Calculated properties

Calculations on ordered NaW₀.₅Mo₀.₅O₃ in No. 225 with r²SCAN yield an elastic shear modulus of 113 GPa and an elastic modulus (E) of 288 GPa.

With r²SCAN, we obtain for ZnSi2PN5 in Cmc21 an elastic shear modulus of 107 GPa and an elastic modulus (E) of 260 GPa.

With GGA-PBEsol, we obtain for Be₄CuSi in No. 216 an elastic shear modulus of 77 GPa and an elastic modulus (E) of 191 GPa.

With GGA-PBEsol, we obtain for PbSc₃Te₆ in No. 12 an elastic shear modulus of 17 GPa and an elastic modulus (E) of 44 GPa.

With r2SCAN+U, we obtain for CsCuO₂ in No. 148 an elastic shear modulus of 10 GPa and an elastic modulus (E) of 26 GPa.

With r²SCAN, we obtain for FeLaMoO₆Sr in No. 4 an elastic shear modulus of 67 GPa and an elastic modulus (E) of 177 GPa.

With r²SCAN, we obtain for CoIr₂KTe₈ in No. 2 an elastic shear modulus of 17 GPa and an elastic modulus (E) of 43 GPa.

With r²SCAN, we obtain for ordered K₀.₂₅Na₂.₇₅AlF₆ in No. 146 an elastic shear modulus of 26 GPa and an elastic modulus (E) of 66 GPa.

Calculations on KBaTiTaO6 in R3m with r²SCAN yield an elastic shear modulus of 51 GPa and an elastic modulus (E) of 135 GPa.

With r²SCAN, we obtain for Li₄N₇Zr₅ in No. 164 an elastic shear modulus of 134 GPa and an elastic modulus (E) of 321 GPa.

With r²SCAN, we obtain for ordered Sc₁.₅Al₀.₅N in No. 194 an elastic shear modulus of 100 GPa and an elastic modulus (E) of 241 GPa.

With r²SCAN, we obtain for BGeLiS₄ in No. 82 an elastic shear modulus of 26 GPa and an elastic modulus (E) of 66 GPa.

With r²SCAN, we obtain for NpMn2 in Fd-3m an elastic shear modulus of 42 GPa and an elastic modulus (E) of 103 GPa.

Calculations on B₄MoOs in No. 187 with r²SCAN yield an elastic shear modulus of 243 GPa and an elastic modulus (E) of 582 GPa.

Calculations on Y2ZnGaSiAsO2 in R3m with r2SCAN+rVV10 yield an elastic shear modulus of 54 GPa and an elastic modulus (E) of 136 GPa.

With r²SCAN, we obtain for CoHfTa in No. 127 an elastic shear modulus of 38 GPa and an elastic modulus (E) of 107 GPa.

Calculations on CuGa₃P₂Se₂ in No. 115 with r²SCAN yield an elastic shear modulus of 42 GPa and an elastic modulus (E) of 108 GPa.

Calculations on GeSi2 in P42/ncm with r²SCAN yield an elastic shear modulus of 55 GPa and an elastic modulus (E) of 136 GPa.

With r²SCAN, we obtain for Al₆Fe₈OsSi₉ in No. 2 an elastic shear modulus of 123 GPa and an elastic modulus (E) of 297 GPa.

Calculations on Al₂LiNi in No. 225 with r2SCAN+rVV10 yield an elastic shear modulus of 82 GPa and an elastic modulus (E) of 200 GPa.

With r²SCAN, we obtain for Co₃Ge₂Mn₃P in No. 189 an elastic shear modulus of 89 GPa and an elastic modulus (E) of 226 GPa.

Calculations on Al₅Mn₄Si₃ in No. 99 with r2SCAN+rVV10 yield an elastic shear modulus of 130 GPa and an elastic modulus (E) of 307 GPa.

With r²SCAN, we obtain for N₈Si₅Sr₂ in No. 9 an elastic shear modulus of 101 GPa and an elastic modulus (E) of 253 GPa.

Calculations on chromium niobate in No. 109 with r2SCAN+U yield an elastic shear modulus of 107 GPa and an elastic modulus (E) of 277 GPa. In the lab, CrNbO4 (alloy, P42/mnm) shows a shear modulus of 100 GPa and a Young's modulus of 253 GPa.